Computed values

[DFT-PBEsol] Na2TcF6 in P-3m1: average volume per atom = 12.5 Å³ per atom
[DFT-PBEsol] Pb3SnSe3Te in Amm2 (remark: without LO-TO splitting): maximum zone-center phonon frequency (no LO-TO splitting) = 138 cm⁻¹
[DFT-PBEsol] CuSbSn in R-3m: average volume per atom = 22.4 Å³ per atom
[DFT-PBEsol] CsCrTe2 in R3m: B0 = 36 GPa
[EAM (force field)] CoPt5Cu4 in P4/mmm: lowest zone-center optical phonon frequency (negative if imaginary) = 39.47 cm⁻¹
[DFT-PBEsol] Os2Fe4GaSn in Amm2: magnetic moment = 1.20 μB per atom
[DFT-PBEsol] TiTaO4 in I-4m2, +0.8% biaxial strain in the (001) plane: average volume per atom = 12.2 Å³ per atom
[rVV10] C5H5Cl3Ti in P2_1/m, at 1 GPa: average volume per atom = 13.1 Å³ per atom; vs measured: C5H5Cl3Ti (P21/m) at ambient pressure: volume = 14.71 Å³/atom (296 K, diffraction)
[DFT-HSE06] TbPd4Au in F-43m: magnetic moment = 1.00 μB per atom
[GW (G₀W₀@r²SCAN)] Ge2SiN4 in I-42d: computed minimum vertical band gap = 4.677 eV, median optical transition energy = 10.98 eV
[RPA@r²SCAN] rock-salt HgSe in Fm-3m, started as I4/mmm: heat of formation = -0.08 eV atom⁻¹; vs measured: HgSe (sphalerite, F-43m): formation enthalpy = -58.6 kJ/mol
[r²SCAN+D3(BJ)-ATM] C22H18N4O6S2 in P2_1/c, +1.5% uniaxial strain along [100]: strain energy Es = 0.214 meV atom⁻¹, uniaxial tensile stress (negative in compression) = 0.407 GPa
[DFT-r2SCAN] Ag3Ga in Pm-3m: average DOS within approximately ±0.2 eV of the Fermi level = 0.310 states/eV per atom, mean Fermi speed = 11.59 10⁵ m/s, Hill-averaged shear modulus GH = 22.50 GPa, Hill-averaged Young's modulus = 62.68 GPa, elastic modulus C11 = 109.7 GPa, elastic modulus C12 = 91.59 GPa
[r²SCAN+rVV10] Pb3Fe2O4Cl2 in I4/mmm: computed band gap = 0.00 eV
[HSEsol] MnPdSb4 in P2/m, spins up-down-up-down: average DOS within approximately ±0.4 eV of the Fermi level = 0.351 states/eV per atom, maximum spin magnetic moment on a single atom = 3.189 μB
[r²SCAN+D3(BJ)] C10H6O6 in C2/c, at 1.5 GPa (remark: without LO-TO splitting): maximum zone-center phonon frequency (no LO-TO splitting) = 3319 cm⁻¹
[rev-vdW-DF2] Sn2HfF8 in C2/m: heat of formation = -3.08 eV atom⁻¹
[DFT-r2SCAN] Nb2Ru5Al in Pmmm: density = 10.15 g/cm³, average nearest-neighbor distance = 2.669 Å, cell length a = 3.546 Å, lattice constant b = 4.044 Å, c = 8.189 Å, average nearest-neighbor distance at the 12-coordinate Al site = 2.788 Å
[DFT-PBEsol] CrPt9Cu2 in P4/mmm: magnetic moment = 0.22 μB per atom
[r²SCAN+D3(BJ)] C4H10F4GeS2 in P2_1/c, at 1.5 GPa (remark: without LO-TO splitting): maximum zone-center phonon frequency (no LO-TO splitting) = 3202 cm⁻¹
[GFN1-xTB (tight binding)] ordered InP0.5As0.5 in P4/mmm: average volume per atom = 19.6 Å³ per atom
[PET-OMAD-S (machine-learned potential)] Sr2SnBi2 in Immm: lowest zone-center optical phonon frequency (negative if imaginary) = 49.71 cm⁻¹
[mBEEF] SnHg5S6 in P2/m: average DOS within approximately ±0.4 eV of the Fermi level = 0.191 states/eV per atom
[DFT-PBEsol] K2LaRuO6 in Fm-3m: B0 = 114 GPa
[SevenNet-l3i5 (machine-learned potential)] Y3FeAl5 in P-62m (remark: not the ground state): Hill-averaged shear modulus GH = 32.84 GPa, Hill-averaged Young's modulus = 85.14 GPa, elastic modulus C11 = 100.5 GPa, elastic modulus C12 = 50.33 GPa, elastic modulus C13 = 53.48 GPa, elastic modulus C33 = 112.2 GPa
[MACE-MPA-0 (machine-learned potential)] Nb2W5 in R-3m, -1% biaxial strain in the (11-20) plane: strain energy Es = 5.095 meV atom⁻¹, average in-plane stress (tensile positive) = -5.006 GPa
[rVV10] C6H8O4 in P1, +3.6% biaxial strain in the (010) plane (remark: doubtful): mh* (harmonic average over directions) = 4.559 m_e
[DFT-PBEsol] Au3BiO6 in Cmmm: average DOS within approximately ±0.2 eV of the Fermi level = 0.518 states/eV per atom
[OFR2] AgAuCu3In in P-3m1, P-3m1 order with 100% unlike pairs (remark: doubtful: it includes the strain energy of another functional's geometry): E − E(P3m1 ordering) = 4.068 meV atom⁻¹
[DFT-r2SCAN] rock-salt LuBi in Fm-3m, -1.5% uniaxial strain along [001]: computed band gap = 0.00 eV; vs measured: unstrained LuBi (Fm-3m): band gap = 0 eV (metallic, no gap)
[DFT-r2SCAN] BeMg2SeTe2 in Imm2, -1.2% biaxial strain in the (010) plane: median optical transition energy = 5.834 eV, strain energy Es = 2.047 meV atom⁻¹, average in-plane stress (tensile positive) = -0.991 GPa
[DFT (LDA)] TiRuPtZn in F-43m (remark: doubtful: it includes the strain energy of another functional's geometry): heat of formation = -0.66 eV atom⁻¹